{"formula": "CdCl2-type manganese dichloride", "case": "sheet, 3 layers", "xc": "LDA", "remark": "not the ground state", "ionization energy [eV]": 6.3}
{"formula": "SiO2", "sg": "Pna21", "case": "(010) surface, 7.1 Å film", "xc": "GGA-PBE", "ionization energy [eV]": 8.0, "experiment": "SiO2 (amorphous): ionisation energy 9.4 eV"}
{"formula": "scandium(III) oxide", "sg": "R-3c, No. 167", "case": "(0001) facet, 9.4 Å film", "xc": "GGA-PBEsol", "ionization energy [eV]": 8.1}
{"formula": "ordered Sn0.25Si0.75", "sg": "Fmm2, No. 42", "case": "(0 1 0) facet, 4.8 Å film, hydrogen-capped", "xc": "GGA-PBE", "ionization energy [eV]": 5.0}
{"formula": "orthorhombic perovskite caesium lead bromide", "case": "(0 1 0) facet, 7.0 Å film", "xc": "GGA-PBE", "ionization energy [eV]": 6.2, "experiment": "CsPbBr3 (orthorhombic perovskite, Pnma): ionisation energy 6.53 eV (film, UPS with fitted band onset)"}
{"formula": "hafnium(IV) selenide", "case": "sheet", "xc": "revTPSS", "ionization energy [eV]": 5.6}
{"formula": "RuPdSi2", "sg": "P21, No. 4", "case": "(0 0 1) facet, 4.7 Å film", "xc": "GGA-PBE", "ionization energy [eV]": 4.9}
{"formula": "hexagonal diamond (carbon)", "case": "(10-10) facet, 17.4 Å film, hydrogen-capped", "xc": "r²SCAN", "ionization energy [eV]": 2.9}
{"formula": "anatase titanium(IV) oxide", "sg": "I41/amd, No. 141", "case": "(1 1 0) facet, 6.7 Å film", "xc": "HSE", "ionization energy [eV]": 7.5, "experiment": "TiO2 (anatase, I41/amd): ionisation energy 7.3 eV (valence band maximum relative to vacuum)"}
{"formula": "GdYSb2", "sg": "R-3m, No. 166", "case": "(11-20) facet, 4.4 Å film", "xc": "GGA-PBE", "ionization energy [eV]": 4.3}
{"formula": "InGa2N3", "sg": "Cmc21, No. 36", "case": "(1 0 0) facet, 9.9 Å film", "xc": "GGA-PBEsol", "ionization energy [eV]": 6.1}
{"formula": "ordered GaTe0.5Se0.5", "sg": "P-3m1, No. 164", "case": "sheet, 2 layers", "xc": "r2SCAN+D4", "remark": "doubtful", "ionization energy [eV]": 5.7}
{"formula": "Al3PAs2", "sg": "I-4m2", "case": "(100) surface, 5.9 Å film", "xc": "HSE06@PBE", "ionization energy [eV]": 5.9}
{"formula": "InGa2Al2Sb5", "sg": "R3m", "case": "(11-20) surface, 4.5 Å film", "xc": "r²SCAN", "ionization energy [eV]": 5.2}
{"formula": "wurtzite carborundum", "case": "(10-10) facet, 5.4 Å film, hydrogen-capped", "xc": "GGA-PBE", "ionization energy [eV]": 5.1}
{"formula": "Sc5InN6", "sg": "C2/m, No. 12", "case": "(1 0 0) facet, 14.3 Å film", "xc": "GGA-PBE", "ionization energy [eV]": 3.0}
{"formula": "SrHfO3", "sg": "Pnma", "case": "(001) surface, 5.7 Å film", "xc": "r²SCAN", "ionization energy [eV]": 5.5}
{"formula": "tetragonal hafnium dioxide", "case": "(1 0 0) facet, 3.5 Å film", "xc": "HSE06@PBE", "ionization energy [eV]": 7.2}
{"formula": "InAlZnO4", "sg": "R3m, No. 160", "case": "(11-20) facet, 4.9 Å film", "xc": "GGA-PBE", "ionization energy [eV]": 5.7}
{"formula": "1T-hafnium(IV) sulfide", "sg": "P-3m1, No. 164", "case": "sheet, 1 layer", "xc": "r2SCAN+D3(BJ)", "ionization energy [eV]": 6.7}
{"formula": "boron nitride", "sg": "P-6m2, No. 187", "case": "sheet, 2 layers", "xc": "r2SCAN+rVV10", "remark": "doubtful", "ionization energy [eV]": 6.1}
{"formula": "MgGeO3", "sg": "C2/m", "case": "(100) surface, 21.3 Å film", "xc": "LDA", "ionization energy [eV]": 6.7}
{"formula": "trisilicon tetranitride", "case": "(0001) film, about 7 Å thick, with As for the outermost N", "xc": "GGA-PBEsol", "ionization energy [eV]": 5.2}
{"formula": "ordered In0.5Ga0.5As", "sg": "Pmn21, No. 31", "case": "(1 0 0) facet, 6.2 Å film", "xc": "HSEsol", "ionization energy [eV]": 5.4}